Within r²SCAN+D3(BJ), Li2Au2TiS4 (I-42m) is found to have a formation enthalpy of -1.0 eV atom⁻¹.
MgPd2Ag (#225) was studied in MVS, where its computed bandgap equals 0.0 eV.
Within hybrid DFT (HSE06), Sr2RuGa (R3m) (remark: without LO-TO splitting) is found to have an ω_max(Γ) of 245 cm-1.
Within DFT-PBEsol, NaAg3ZrSe4 (#215) is found to have a static dielectric constant ε0 of 7.
Within DFT (LDA), SiO2 (#20) is found to have a computed smallest direct gap of 5.522 eV. Experimentally, SiO2 (P42/mnm) has an optical gap of 8.75 eV (single crystal, 290 K, optical absorption threshold).
Within hybrid DFT (HSE06), LiMgIrSn (#216) is found to have a bulk elastic modulus of 114 GPa.
Heusler MnPd2Sn was studied in DFT (LDA), where its net spin moment equals 1.0 μB per atom. In the lab, MnPd2Sn (Fm-3m) shows a saturation moment per atom of 1.05 μB (ground state).
Mg2Cd2Hg2TeS5 (#5) was studied in hybrid DFT (HSE06), where its computed bandgap equals 1.6 eV.
Within MACE-MPA-0 (machine-learned potential), rock salt GaN is found to have a cell volume per atom of 10 Å3/atom. Measurements on GaN (P63mc) find a volume of 11.52 Å³/atom (diffraction).
Within DFT (r2SCAN), MgCdSeTe (R3m) is found to have a computed bandgap of 1.5 eV.
ordered Mg0.8Zn0.2O (#71) (-3% (010) biaxial strain) was studied in PET-OMat-S (machine-learned potential), where its Tr(κL)/3 at 300 K equals 15.93 W m-1 K-1 and its directionally averaged lattice thermal conductivity at 300 K without isotope scattering equals 16.55 W m-1 K-1.
orthorhombic WO3 (#60) (at a pressure of 9 GPa) was studied in r²SCAN+rVV10+SOC, where its computed smallest direct gap equals 1.998 eV. In the lab, WO3 (P21/c) at ambient pressure shows a smallest direct gap of 3.5 eV (direct optical gap, photoelectrochemical).